Calculated properties

crystal  symmetry  case  theory  remark  result  measured
Ba2RuCdN  P4/mmm, #123  -  GGA-PBEsol  -  bulk modulus B 61 GPa  -
Cs3MoO8  I-42m, #121  -  GGA-PBEsol  -  E_f -1.27 eV atom⁻¹  -
Mg4GaSn5  P4/mmm, #123  +1% uniaxial deformation along [110]  r²SCAN  -  mean transverse strain ε_trans -0.407 %  -
TiSe  Pnma  -  r²SCAN  -  cell parameter a 6.466 angstrom; b lattice parameter 3.481 angstrom; lattice parameter c 6.239 angstrom; volumetric mass density 6.000 g/cm3; mean nearest-neighbor separation 2.535 angstrom; minimum first-shell distance around Ti 2.535 angstrom  a = 6.462, b = 3.494, c = 6.222 Å (diffraction, on the paper's own axes)
LiTiPb2O6  R3, #146  -  MS-B86bl  -  density of states N(E) averaged over approximately EF ± 0.2 eV 0.272 states/eV per atom  -
InAl2BN4  Cm, #8  -  r²SCAN  -  average volume per atom 10.5 Å3/atom  -
NaAgI6  P-1, #2  (001) biaxial strain, ε = +0.75%  AM05  doubtful: it relaxed to a cell whose proportions differ from the given one's by over 8%  electron effective mass 0.85 m0  -
C10H6Se2  P-1, #2  -  r²SCAN+D3(BJ)  -  electron effective mass 1.40 m0  -
Hf4B3C  Pm-3m, #221  -  GGA-PBEsol  -  E_f -0.56 eV atom⁻¹  -
U2Hf  P6/mmm  -  PET-OMat-S (machine-learned potential)  -  second-order elastic constant C44 92.99 GPa; VRH Poisson's ratio 0.182; polycrystalline longitudinal sound velocity 3.392 km/s; polycrystalline transverse sound velocity 2.115 km/s; Debye temperature ΘD from the average sound velocity 252.6 K  -
CsMnVF6  P-31m, #162  -  GGA-PBEsol  -  E_f -2.64 eV atom⁻¹  -
ZrFeCo4  F-43m, #216  (001) biaxial strain, ε = -3.6%  GAM  -  density of states N(E) averaged over approximately EF ± 0.2 eV 1.059 states/eV per atom; spin polarization near EF -66.55 %; maximum atom-resolved spin moment 2.911 Bohr magnetons  -
CaPbTeO6  P312, #149  keeping the SrPbTeO6 lattice  GGA-PBEsol  -  calculated minimum direct band gap 1.743 eV  -
CdIn4Se7  C2/c, #15  keeping the CdGa4Se7 lattice  GW (G₀W₀@r²SCAN)  -  calculated band gap Eg 1.34 eV  -
CuAuSn  R-3m, #166  keeping the CuInSn lattice  SOGGA11  -  density of states N(E) averaged over approximately EF ± 0.2 eV 0.424 states/eV per atom  -
Ba3Ga2Ge2  Immm, #71  keeping the Ba3Al2Ge2 lattice  GGA-PBEsol  -  density of states N(E) averaged over approximately EF ± 0.2 eV 0.443 states/eV per atom; G_VRH 21.95 GPa; modulus of elasticity (Hill average) 53.64 GPa; VRH Poisson's ratio 0.222; polycrystalline longitudinal sound velocity 3.379 km/s; polycrystalline transverse sound velocity 2.021 km/s  -
tungsten mononitride (WN)  Pnma, #62  -  MS0  -  average volume per atom 10.1 Å3/atom  WN (P-6m2): volume 10.23 Å³/atom (diffraction)
PSeCl  P21/m  -  LDA  -  average volume per atom 21.0 Å3/atom  -
KAgC2N2  R-3m, #166  -  r²SCAN  -  average volume per atom 23.1 Å3/atom  KAgC2N2 (P-31c): volume 23.02 Å³/atom (diffraction)
SrPtBr6  R-3, #148  keeping the SrNiBr6 lattice  r²SCAN  -  calculated minimum direct band gap 1.591 eV  -
KNaBeGeF6  R3  -  GGA-PBEsol  -  calculated band gap Eg 4.81 eV  -
Sc4RhCo2Hg  R-3m, #166  +2.4% (0001) biaxial strain, out-of-plane dimension fixed  HSE12  -  magnetic moment per atom 0.35 μB/atom  -
Sb6S2Te7  C2/m, #12  -  MACE-MPA-0+D3(BJ) (machine-learned potential)  -  lowest optical phonon frequency at Γ (imaginary shown as negative) 35.59 cm-1  -
NiRu7  P-6m2, #187  (10-10) biaxial strain, ε = -1.5%  WC  -  density of states N(E) averaged over approximately EF ± 0.2 eV 1.098 states/eV per atom  -